Computed values

wurtzite BeO (P63mc), +5.4% shear strain between [0001] and [1-100] by r2SCANh -> calculated E_gap 9.28 eV; vs measured: unstrained BeO (wurtzite, P63mc): band gap = 10.59 eV
Sc2ZrTiCu8 intermetallic (I4/mmm) by PBEsol+SOC -> net spin moment 0.06 μ_B/atom
Cd3Cu intermetallic (P4/mmm) by MS0 (remark: doubtful) -> electronic DOS in a window of about ±0.2 eV centered on the Fermi energy 0.311 states/eV per atom, ⟨vF⟩ 10.62 10⁵ m/s
CaSr3S2O2 (Cmmm) by HSE06 -> electron band mass 0.42 m_e
delafossite AlCuO2 (R-3m), +3% biaxial strain in the (10-10) plane, other dimensions held by GGA-PBEsol -> static relative permittivity 10.0; vs measured: unstrained AlCuO2 (R-3m): static permittivity = 9.3 (single crystal, in the basal plane, infrared reflectance and fringe fit)
1T-PtS2, -1.5% biaxial strain in the (10-10) plane by SCAN+rVV10 -> mean atomic volume 18.5 Å3/atom; vs measured: unstrained PtS2 (P-3m1): volume = 18.26 Å³/atom (diffraction)
SrBa3Ge2S8 (Pm) by r²SCAN -> calculated lowest direct bandgap 2.931 eV
strontium calcium palladium silicide (Sr2CaPd3Si6) (C2/m), on the lattice of Sr2CaNi3Si6 by SevenNet-0 (machine-learned potential) -> frequency of the lowest Γ-point optical mode (negative values denote imaginary frequencies) 12.07 cm^-1